First-principles data

[HSE06] Rb3AsTeS3 (Pnma): cell volume per atom = 36.6 Å³ per atom
[r2SCAN+rVV10] TiP₃N₆ (C2/c): ρ = 3.33 g cm⁻³, ΔE vs. competing phases = 124 meV/atom, crystal binding energy relative to isolated atoms = 5.11 eV per atom
[r2SCAN] Fe₂Ni₂Ir (C2/m): maximum local magnetic moment = 3.12 μB, magnetization = 1.59 T, absolute DOS spin polarization at EF = 40 %, energy of the lowest non-ferromagnetic order relative to the ferromagnetic state = 33 meV per magnetic atom
[r2SCAN] AgGaS₂(311) slab (Fd3̄m): surface energy = 0.20 J/m^2
[r2SCAN] SrMg4O5 (Cmc21): net spin moment = 0.00 μB/atom
[r2SCAN] BaScF (P4mm) (remark: the magnetic order is undecided): maximum local magnetic moment = 0.55 μB, magnetization = 0.05 T, absolute DOS spin polarization at EF = 50 %, energy of the lowest non-ferromagnetic order relative to the ferromagnetic state = -5 meV per magnetic atom
[r2SCAN+rVV10] Sr₃Y₂Sb₄ (Pmc2₁): formation enthalpy = -1.28 eV per atom
[r2SCAN] Nb₂Se₃ (P2₁/m): ρ = 6.80 g cm⁻³, ΔE vs. competing phases = 38 meV/atom, crystal binding energy relative to isolated atoms = 5.09 eV per atom, total DOS at the Fermi energy = 0.40 per eV per atom [lab value: density 7.012 g/cm³ (Mo2S3 type, X-ray density, X-ray diffraction)]
[r2SCAN+rVV10] Mo₂S₅ (Cm): net spin moment = 0.00 μB/atom
[r2SCAN+U] BaMo2O2(P2O7)2 (P21/c): cell volume per atom = 13.3 Å³ per atom [lab value: volume 13.17 Å³/atom (diffraction)]
[r2SCAN+DMFT at 600 K with a fixed double counting] FeAl₃ (P4/mmm), double counting: fixed, bands: r2scan, kelvin: 600: magnetic-ion contribution to the states at the poorer edge of the DMFT gap (0 if there is no gap or a wide band sets it) = 0.00 %
[r2SCAN] Be₃CrN₄ (Pmn2₁): net spin moment = 0.00 μB/atom
[r2SCAN] MgMoCo (F4̄3m): ρ = 6.32 g cm⁻³, ΔE vs. competing phases = 586 meV/atom, crystal binding energy relative to isolated atoms = 3.44 eV per atom, total DOS at the Fermi energy = 1.14 per eV per atom
[r2SCAN] NaYbSiO₄ (Pnma): bulk elastic modulus = 108 GPa
[r2SCAN+U] Ni3MoO6 (P21/c): cell volume per atom = 10.5 Å³ per atom
[r2SCAN] L10-ordered MnGa: spin-spiral energy gain over the lowest collinear state = 0.0 meV per magnetic atom, twist rate of the spin spiral = 0 ° per nm, deviation from collinearity of the nearest mutually rotated spins in the spin spiral = 0.00 degrees, portion of the energy cost of twisting the magnetic order offset by frustrated couplings = 50 %